When the (100) surface of MnVO4 (Cmmm) (6.3 Å film) is calculated with GGA-PBEsol, the average DOS within approximately ±0.2 eV of the Fermi level is 0.422 states/eV per atom, the spin polarisation in the vicinity of the Fermi level is -32.83 % and the maximum local spin moment is 2.209 Bohr magnetons. When V₂W₂S₇Se (Pm, No. 6) is calculated with PBE+D3(BJ), the average volume per atom is 17.2 Å3/atom. When Zn₃STe₂ (C222, No. 21) is calculated with PET-MAD-S 1.6 (machine-learned potential), the GH is 25.73 GPa, the VRH-averaged elastic modulus E is 66.63 GPa and the largest normal-mode wavenumber at the simulation cell's Brillouin-zone center is 279.0 cm⁻¹. When a (311) thin film of Sr (strontium) (thickness ≈ 8 Å, Cs substituted for the outermost Sr) is calculated with GGA-PBEsol, the calculated energy gap is 0.00 eV. We ran HSE06@PBE on γ-indium(II) selenide (R3m, No. 160) and found that its calculated direct gap Eg,dir is 0.850 eV. Experimentally, it has a smallest direct gap of 1.35 eV (rhombohedral). We ran PET-MAD-S 1.6 (machine-learned potential) on the (112̄0) surface of CuZnS₂ (P3m1, No. 156) (slab thickness = 9.4 Å) and found that its surface formation energy is 0.53 J m-2. When the (110) surface of rock-salt rubidium bromide (slab thickness = 14.5 Å) is calculated with r²SCAN (remark: doubtful: it includes the strain energy of another functional's geometry), the surface formation energy is 0.23 J m-2. We ran LDA on the (100) surface of TaNb3N4 (Imm2) (5.9 Å film) and found that its work function φ is 4.36 eV. When Ti₂GaSeS₂ (C2, No. 5) is calculated with GGA-PBEsol, the enthalpy of formation is -0.90 eV per atom. We ran SevenNet-l3i5 (machine-learned potential) on the (101) surface of W₂B (tungsten hemiboride) (I4/mcm, No. 140) (slab thickness = 3.6 Å) and found that its surface formation energy is 3.90 J m-2. When a substitutional As impurity at the Si site (As_Si) (site 2 of 7) in Sn₅Si₇ (Cm, No. 8) (x_As = 4.76%) is calculated with r²SCAN (remark: doubtful), the average DOS within approximately ±0.4 eV of the Fermi level is 0.124 states/eV per atom. When ordered Ta₀.₂₅Nb₀.₇₅ (Fm3̄m, No. 225) is calculated with GGA-PBE, the average DOS within approximately ±0.4 eV of the Fermi level is 1.385 states/eV per atom, the largest normal-mode wavenumber at the simulation cell's Brillouin-zone center is 202.9 cm⁻¹ and the mixing enthalpy (reference states: Nb and Ta, both in space group Im3̄m) is -1.815 meV/atom. We ran GGA-PBE on HfSnWGeO₈ (Imm2, No. 44) and found that its average DOS within approximately ±0.4 eV of the Fermi level is 0.257 states/eV per atom. We ran PBE+D3(BJ) on an isolated sheet of BiSbSe₂Te (R3m, No. 160) (N = 2 layers) and found that its calculated direct gap Eg,dir is 0.587 eV. In experiments on bulk BiSbSe2Te (alloy, R-3m), the band gap is 0.26 eV (5 K, onset of infrared transmittance). We ran GGA-PBE on a substitutional Sb impurity at the Pd site (Sb_Pd) (site 3 of 3) in PdSe (palladium monoselenide) (P4₂/m, No. 84) (on 1 of 16 sublattice sites) and found that its average DOS within approximately ±0.4 eV of the Fermi level is 0.247 states/eV per atom. We ran PET-OMat-S (machine-learned potential) on the (112̄0) surface of delta-tungsten mononitride (slab thickness = 10.0 Å) and found that its surface formation energy is 1.76 J m-2. We ran HSE06@PBE on a neutral O vacancy (next to 1 Ga and 3 In) in In2GaAlO6 (P-6m2) (30-atom cell) and found that its calculated largest energy gap near the Fermi level is 1.546 eV and its calculated gap between the highest occupied and lowest unoccupied levels is 1.101 eV. When SnSi2O6 (C2) is calculated with GGA-PBE, the unit cell dimension a is 9.351 Å, the cell parameter along the b axis is 4.962 Å, the lattice parameter c is 5.763 Å, the mass density is 3.364 g/cc, the average nearest-neighbor distance is 1.676 Å and the average distance d_avg from Sn to the 4 nearest atoms is 1.947 Å. We ran LDA on ordered Sn₀.₅Ge₀.₅O₂ (Cmmm, No. 65) and found that its largest normal-mode wavenumber at the simulation cell's Brillouin-zone center is 797.4 cm⁻¹. When GaAlNP (Pmn2₁, No. 31) is calculated with PET-OMat-S (machine-learned potential), the K0 is 104 GPa. When a substitutional Zr impurity at the Sc site (Zr_Sc) in ScS (scandium monosulphide) (Immm, No. 71) (12.5% Zr doping, -0.75% biaxial strain in the (110) plane) is calculated with GGA-PBE, the average DOS within approximately ±0.4 eV of the Fermi level is 0.517 states/eV per atom. We ran GGA-PBE on Si substituting for Ge (site 3 of 3) in ZrCo6Ge6 (P-31m) (1 in 18) and found that its average DOS within approximately ±0.4 eV of the Fermi level is 0.743 states/eV per atom. We ran GGA-PBEsol on Ba2TeS5 (Cmm2) and found that its mass density is 4.731 g/cc, its average nearest-neighbor distance is 2.506 Å, its unit cell dimension a is 9.873 Å, its cell parameter along the b axis is 10.01 Å, its lattice parameter c is 3.995 Å and its average distance d_avg from Te to the 2 nearest atoms is 2.443 Å. We ran GGA-PBEsol on the (100) surface of Sr₂Pt₂Cd (Immm, No. 71) (slab thickness = 6.8 Å) and found that its average nearest-neighbor distance is 2.798 Å, its geometric slab thickness excluding atomic radii is 4.807 Å and its shortest interatomic contact is 2.559 Å. When Ga substituting for Al (site 2 of 3) in WAl5 (P6322) (1 in 30) is calculated with GGA-PBE, the average DOS within approximately ±0.4 eV of the Fermi level is 0.186 states/eV per atom. We ran GGA-PBE on the (010) surface of ordered Zr₀.₅Ti₀.₅Si (Pmc2₁, No. 26) (slab thickness = 15.5 Å) and found that its work function φ is 3.74 eV. When a substitutional Cu impurity at the Mg site (Cu_Mg) in a sheet of MgI₂ (magnesium diiodide) (on 1 of 12 sublattice sites) is calculated with AM05, the calculated largest energy gap near the Fermi level is 3.211 eV and the calculated gap between the highest occupied and lowest unoccupied levels is 0.000 eV. We ran GGA-PBEsol on the (112̄0) surface of Na₂MnN₂ (P3̄m1, No. 164) (slab thickness = 5.9 Å) (remark: doubtful) and found that its work function φ is 2.04 eV. When the (110) surface of chalcopyrite AgGaS2 (I-42d) (8.2 Å film) is calculated with GGA-PBE, the surface formation energy is 0.33 J m-2. When a substitutional C impurity at the N site (C_N) in ScN (scandium(III) nitride) (I4/mmm, No. 139) ((001)-oriented, in-plane biaxial strain of -1%, 1 of 16 sites doped) is calculated with GGA-PBE (remark: doubtful), the average DOS within approximately ±0.4 eV of the Fermi level is 0.124 states/eV per atom. We ran LDA on InGaAl6 (Immm) and found that its average DOS within approximately ±0.4 eV of the Fermi level is 0.405 states/eV per atom. When Hf₃ZrSi₄S₄ (I4mm, No. 107) is calculated with GGA-PBEsol, the average volume per atom is 16.3 Å3/atom.